[r2SCAN] Cr2VTe4 (space group C2/m): bulk modulus B = 52 GPa
[r²SCAN, against HSE06's band edges] CuAlTe2 (space group I-42d), Si on Te's site: acceptor level position above Ev = 0.13 eV, deepest defect level measured from the nearest band edge = 0.84 eV
[PBE0] Sr24Ca7SnO32 (space group R3m): net magnetic moment μ = 0.0 μB per atom
[HSE06] thortveitite-type Mg2As2O7: heat of formation = -1.9 eV atom⁻¹
[r2SCAN] Nb3SiN (space group Cmcm): cell volume per atom = 14 Å3/atom
[r²SCAN+rVV10] Y2Ge2O7 (space group #14): cell volume per atom = 14 Å3/atom [measured: Y2Ge2O7 (P41212): volume = 13.02 Å³/atom (diffraction)]
[r2SCAN] AgCu (space group #123): heat of formation = 0.1 eV atom⁻¹
[LDA] zinc-blende GaSb (space group F-43m): heat of formation = -0.1 eV atom⁻¹ [measured: formation enthalpy = -0.217 eV per atom]
[G0W0@r²SCAN (with r²SCAN's spin-orbit coupling added)] PbNa2O2 (space group #2): calculated minimum direct band gap (G0W0+SOC) = 3.45 eV, calculated G₀W₀+SOC gap difference Eg(direct) − Eg(fundamental) = 0.18 eV
[rev-vdW-DF2] YCCl (space group #12): cell volume per atom = 20 Å3/atom
[r2SCAN] B1 KI: bulk modulus B = 12 GPa [measured: bulk modulus = 11.51 GPa (NaCl structure, ultrasonic)]
[r2SCAN] B2 CoFe (space group #221): shear elastic modulus = 119 GPa, modulus of elasticity = 297 GPa
[HSE06] HgTeI (space group #12): calculated band gap = 1.3 eV
[r²SCAN+rVV10] BiSn2Te (space group #166): heat of formation = -0.1 eV atom⁻¹
[r2SCAN] orthorhombic CrErO3: heat of formation = -3.3 eV atom⁻¹
[r2SCAN] HP3-SiS2: net magnetic moment μ = 0.0 μB per atom
[the study of a defect (r²SCAN+rVV10, along one configuration coordinate)] HgMgTe2 (space group #160), rubidium substituting for magnesium (RbMg): defect luminescence FWHM at 300 K = 0.31 eV, defect Huang-Rhys factor S = 17.0
[HSE06] SnK2S2 (space group #14): calculated band gap = 2.9 eV
[derived from HSE06, and from the study of doping limits (r²SCAN+rVV10, against HSE06's band edges)] Mg4Te3S (space group #215): energy difference between the n-type and p-type doping limits = 2.84 eV
[r²SCAN+rVV10] HgRbBr3 (space group #15): heat of formation = -1.1 eV atom⁻¹
[r²SCAN+rVV10] Rb2SeS (space group #63): density = 3.47 g/cm^3, decomposition energy (negative if stable) = 31 meV per atom, cohesive energy (E_coh) = 2.94 eV atom⁻¹
[r2SCAN] (101)-oriented CuAu-type PtNi surface: Ead (intact H2O, r2SCAN) = -0.51 eV
[r2SCAN] (103)-oriented WErC2 surface (space group #62): surface formation energy = 2.1 J/m2
[RPBE] Rh3Se8 (space group R-3), (10-11) surface: energy of hydrogen adsorption with the revised Perdew–Burke–Ernzerhof (RPBE) functional = -0.25 eV, DFT-RPBE CO adsorption energy = -1.12 eV, RPBE adsorption energy difference ΔE_H − ΔE_CO = 0.87 eV